Simulation summary

RbVBr3 in P63/mmc by DFT-LDA => largest spin moment on one atom 2.473 μB; vs measured: ordered moment = 1.53 μB (for V, neutron diffraction)
Hf2NbTiO8 in P-42m, +1.6% uniaxial strain along [001] by r2SCAN meta-GGA => largest spin moment on one atom 0.783 μB
CdCl2-type CoCl$_{2}$ in R$\bar{3}$m, #166 by LDA (VWN) => largest spin moment on one atom 2.483 μB; vs measured: ordered moment = 3.1 μB (rhombohedral, for Co, neutron diffraction)
orthorhombic HgMn$_{2}$O$_{4}$ in Fddd, #70 by r2SCAN meta-GGA => largest spin moment on one atom 3.730 μB
BaFeBO4 in Cccm by r2SCAN meta-GGA => largest spin moment on one atom 3.940 μB
monoclinic Ni$_{2}$Ge$_{2}$O$_{7}$ in C2/m, #12 by r2SCAN meta-GGA => largest spin moment on one atom 1.140 μB
CuCrO2 in R-3m by DFT (PBEsol) => largest spin moment on one atom 2.881 μB; vs measured: ordered moment = 2.8 μB (for Cr, give or take 0.2, the largest moment of an elliptical helix, at 5 K, by neutron diffraction, on a single crystal)
rhombohedral Mn$_{5}$SbO$_{8}$ in R$\bar{3}$m, #166 by r2SCAN meta-GGA => largest spin moment on one atom 4.460 μB